Simulation summary

C2VW (space group P-6m2, no. 187) by PBEsol → V/N 11 A^3/atom
AgCuIrRu (space group P4mm, no. 99) by PBE → V/N 15 A^3/atom
B2 CdSc by LDA → V/N 20 A^3/atom
PbTiO3 (PTO) (space group P4mm, no. 99), +3% biaxial strain in the (001) plane by optB88-vdW → V/N 13 A^3/atom [measured: unstrained PbTiO3 (P4mm): volume = 12.66 Å³/atom (90 K, diffraction)]